hafnium zirconium titanium oxide HfZr2TiO8 (space group C222), neutral O vacancy (next to 1 Ti and 2 Zr), 36-atom supercell by r²SCAN -> mean outward shift of the defect site's first shell of neighbours -0.018 Å, largest shift of a host atom 0.101 Å
iron cobalt boride FeCoB2 (space group Amm2), (010) face, slab thickness = 7.2 Å by GGA-PBE -> net moment 0.44 μB per atom
ZrTiO4 (space group C2/m) by GGA-PBEsol (remark: doubtful: it includes the strain energy of another functional's geometry) -> energy of formation -3.35 eV per atom [experiment: ZrTiO4 (Pbcn): formation enthalpy = -3.4964 eV/atom (298 K)]
titanium niobium nitride Ti2NbN3 (space group I4/mmm), (001) face, slab thickness = 19.2 Å by DFT-LDA -> work function 3.59 eV
BiSeI (space group Pnma), (010) surface, 6.3 Å film by GGA-PBEsol -> electron affinity 4.19 eV [experiment: BiSeI (Pnma): electron affinity = 4.1 eV (film, UPS ionisation energy minus the measured optical gap)]
TiNbCN (space group P4/mmm), Ta atom occupying a Nb lattice site, site fraction 1/8 by PET-OMAD-S (machine-learned potential) -> substitution energy -0.22 eV
hcp zinc, (10-10) face, slab thickness = 11.4 Å by RPBE (remark: doubtful: it includes the strain energy of another functional's geometry) -> surface energy 0.44 J/m² [experiment: Zn (P63/mmc): mean surface energy = 0.83 J/m² (solid-vapor, at the melting point)]
As4P3Br3 (space group Cm) by PET-MAD-S 1.6+D3(BJ) (machine-learned potential) (remark: without LO-TO splitting) -> top optical phonon 375 cm⁻¹
brucite-type CdH2O2, two-dimensional (2D) nanosheet, 3-layer stack by optB88-vdW -> cleavage energy 0.62 J/m²
high-temperature clinopyroxene LiCrSi2O6 by GGA-PBE -> largest spin moment on one atom 2.352 μB [experiment: LiCrSi2O6 (monoclinic pyroxene, low-temperature, P21/c): ordered moment = 2.06 μB (powder, for Cr, neutron diffraction)]
europium silver antimonide EuAg4Sb2 (space group R-3m), Au atom occupying an Ag lattice site (6-fold site), 25% Au substitution by GGA-PBE -> net spin moment of the cell 6.939 μB, largest spin moment on one atom 6.573 μB
Al2B3As5 (space group R3m), (11-20) face, slab thickness = 7.2 Å by GGA-PBE -> electron affinity 4.48 eV
Hf2TiCN2 (space group Imm2), (010) face, slab thickness = 9.0 Å by GGA-PBE -> mean distance to the nearest neighbour 2.153 Å, distance between the film's outermost nuclei 6.835 Å, shortest distance between two atoms 2.035 Å
MgO (space group Fm-3m) by r²SCAN -> theoretical smallest direct gap 5.573 eV [experiment: band gap = 7.77 eV (reflectance)]
galena (lead sulfide), (001) face, slab thickness = 15.0 Å by HSE -> theoretical band gap 1.39 eV [experiment: bulk PbS (Fm-3m): band gap = 0.41 eV (powder, diffuse reflectance)]
MgLiSn (space group F-43m), (110) surface, 6.7 Å film by GGA-PBEsol -> surface energy 0.61 J/m²